DFT results

| Crystal | Symmetry | Method | Remark | E_f [eV per atom] | lab value |
|---|---|---|---|---|---|
| tetragonal Y2AgAu3In2 | P-4m2, no. 115 | r2SCAN+rVV10 | doubtful: it includes the strain energy of another functional's geometry | -0.71 | - |
| hexagonal TaIrCo | P63/mmc, no. 194 | MACE-MPA-0 (machine-learned potential) | - | -0.49 | - |
| monoclinic InGa2AlSb4 | C2/m, no. 12 | HSE | - | 0.05 | - |
| orthorhombic Cd5STe4 | Imm2, no. 44 | HSE | doubtful: it includes the strain energy of another functional's geometry | -0.60 | - |
| tetragonal Hf3Ir2Cu | P4/mmm, no. 123 | r²SCAN | - | -0.70 | - |
| rhombohedral TaWTiC3 | R3, no. 146 | PET-OMAD-S (machine-learned potential) | - | -0.24 | - |
| tetragonal TiNb2Ga | P4/mmm, no. 123 | r2SCAN+SOC | - | -0.29 | - |
| Al3PAs2 | P3m1 | DFT-LDA | - | -0.53 | - |
| trigonal Ga2InN2As | P3m1, no. 156 | r2SCAN+D3(BJ) | - | -0.19 | - |
| triclinic NaInP2Se3S3 | P1, no. 1 | DFT-LDA | doubtful: it includes the strain energy of another functional's geometry | -0.49 | - |
| tetragonal Hf2Ge | I4/mcm, no. 140 | HSE | - | -0.74 | - |
| Na2Ag2Br3I | C2 | PET-OMat-S (machine-learned potential) | - | -1.00 | - |
| orthorhombic Ta5Pb | Cmmm, no. 65 | r2SCAN+SOC | - | 0.12 | - |
| rhombohedral NaNCO | R3m, no. 160 | RPA@r2SCAN | - | -1.03 | formation enthalpy -405 kJ/mol (298.15 K, critically evaluated thermochemical data) |
| tetragonal Sn4GeSe5 | I4, no. 79 | GGA-PBEsol | - | -0.40 | - |
| Sc2InF7 | Cmmm | GGA-PBEsol | - | -3.49 | - |
| 2H-AuAlO2 | P63/mmc, no. 194 | LAK | - | -2.14 | - |
| rhombohedral InGa4PAs4 | R3m, no. 160 | GGA-PBEsol | - | -0.28 | - |
| trigonal Mg2LuAs2 | P-3m1, no. 164 | HSE | doubtful: it includes the strain energy of another functional's geometry | -0.92 | - |
| orthorhombic InGa2Al2As5 | Imm2, no. 44 | DFT-LDA | doubtful: it includes the strain energy of another functional's geometry | -0.36 | - |
| RbKTe5 | Cm | AM05+SOC | doubtful: it includes the strain energy of another functional's geometry | -0.50 | - |
| RbK4AuP2 | R-3m | r²SCAN | - | -0.49 | - |
| ScZr4 | I4/m | PET-OMAD-S (machine-learned potential) | - | 0.01 | - |
| triclinic LuBr2Cl | P1, no. 1 | optB88-vdW | - | -2.35 | - |
| orthorhombic Ti2IrCo5 | Amm2, no. 38 | r2SCAN+rVV10 | - | -0.18 | - |
| monoclinic Au3AlGa2O6 | C2/m, no. 12 | GGA-PBEsol | - | -1.46 | - |
| Mg2BC2 | I4/mmm | HSE | - | 0.20 | - |
| cubic FeNi2Ge | Fm-3m, no. 225 | optB88-vdW | doubtful: it includes the strain energy of another functional's geometry | -0.06 | FeNi2Ge (alloy, Pm-3m): formation enthalpy -103.2 kJ/mol (high-temperature direct reaction calorimetry) |
| tetragonal CuSc3As2Te2 | P-4m2, no. 115 | optB88-vdW | doubtful: it includes the strain energy of another functional's geometry | -0.78 | - |
| trigonal Hf3CN2 | P-3m1, no. 164 | HSE | doubtful: it includes the strain energy of another functional's geometry | -1.58 | - |
| tetragonal Cu2ZnZrSe4 | I-42m, no. 121 | r²SCAN | - | -0.77 | - |
| tetragonal ScTa2Ga4 | I4/mmm, no. 139 | MS2 | - | -0.43 | - |